{"compound": "Hf3O4F4", "space_group": "Cmmm", "method": "HSE06", "electronic permittivity": 3.07, "lowest optical vibration at Γ [cm⁻¹]": 50, "highest vibration at Γ, with the longitudinal shift [cm⁻¹]": 860}
{"compound": "Ga3Cu4Ta6", "space_group": "Pnma", "method": "r2SCAN", "density [g/cm³]": 13.30, "energy above competing phases [meV/atom]": 1, "cohesive energy [eV/atom]": 5.74, "states at Fermi level [per eV per atom]": 0.49}
{"compound": "SnPb5Y2", "space_group": "Pmmm", "method": "r2SCAN", "density [g/cm³]": 9.73, "energy above competing phases [meV/atom]": 34, "cohesive energy [eV/atom]": 3.57, "states at Fermi level [per eV per atom]": 0.56}
{"compound": "CaHF", "space_group": "F-43m", "method": "r2SCAN, fully quasi-harmonic", "mean linear thermal expansion at 300 K in the full quasi-harmonic approximation by r2SCAN [10⁻⁶/K]": 20.6}
{"compound": "ordered Ta0.5Nb0.5C", "space_group": "R-3m", "method": "PBEsol", "logarithmic mean energy of the phonons that couple [meV]": 26.4, "London penetration depth without defects [nm]": 36, "coherence length without defects [nm]": 73, "spread of the superconducting gap over the Fermi surface [%]": 28, "product of λ and the phonons' mean square energy [meV²]": 1228}
{"compound": "Pb3La4", "space_group": "I-43d", "method": "a learned potential, at 300 K with vibrations, on a structure that the potential relaxed and DFT didn't", "volume at 300 K with vibrations by a learned potential [Å³ per atom]": 33.82, "measured": "volume = 33.81 Å³/atom (diffraction)"}
{"compound": "kalistrontite (K2SrS2O8)", "method": "r2SCAN", "net magnetic moment [μB per atom]": 0.00}
{"compound": "pyrite-type Bi2Pt", "method": "r2SCAN+rVV10", "share of sunlight that a flat surface absorbs [%]": 36, "plasmonic quality −ε1/ε2 at 800 nm": 0.00}
{"compound": "AcPdBi", "space_group": "P63mc", "method": "PBEsol", "density [g/cm³]": 10.89, "states at Fermi level [per eV per atom]": 0.11}
{"compound": "Zn2PCl", "space_group": "P3m1", "method": "r2SCAN+rVV10", "net magnetic moment [μB per atom]": 0.00}
{"compound": "MoAlScO6", "space_group": "P321", "system": "temperature: 300", "method": "r2SCAN+U", "lattice thermal conductivity in its best direction at 300 K by the Boltzmann equation in r2SCAN+U [W/(m K)]": 4.54, "mean lattice thermal conductivity with one isotope of each element at 300 K by the Boltzmann equation in r2SCAN+U [W/(m K)]": 4.20, "share of the heat-carrying phonons' scattering that is by four-phonon collisions at 300 K by the Boltzmann equation in r2SCAN+U [%]": 6, "free path beyond which half of the heat is carried at 300 K by the Boltzmann equation in r2SCAN+U [nm]": 36.8}
{"compound": "BiSr2SbO6", "space_group": "P21/c", "method": "HSE06", "volume [Å³ per atom]": 14.6}
{"compound": "Nd3PaN4", "space_group": "Pm-3m", "method": "r2SCAN+rVV10", "remark": "4f moments left out", "net magnetic moment [μB per atom]": 0.00}
{"compound": "Ac2La4O6Te3", "space_group": "I4/mmm", "method": "PBEsol", "net magnetic moment [μB per atom]": 0.00}
{"compound": "Mo2AlTlO8", "space_group": "P-3m1", "method": "r2SCAN", "highest vibration at Γ, without the longitudinal shift [cm⁻¹]": 1013, "strongest Raman line between 120 and 400 cm⁻¹ [cm⁻¹]": 373, "scattering efficiency of the strongest Raman line between 120 and 400 cm⁻¹ [10⁻⁹ per cm and steradian]": 218.1, "scattering efficiency of all the Raman lines between 120 and 400 cm⁻¹, longitudinal ones aside [10⁻⁹ per cm and steradian]": 415.5, "share of the strongest Raman line between 120 and 400 cm⁻¹ in the spectrum's area [%]": 31}
{"compound": "MoHfSb4", "space_group": "Cm", "method": "PBEsol", "rise of pressure for each kelvin at fixed volume and 300 K by PBEsol [MPa/K]": 2.60, "absolute value of the mean linear thermal expansion at 300 K by PBEsol [10⁻⁶/K]": 8.8}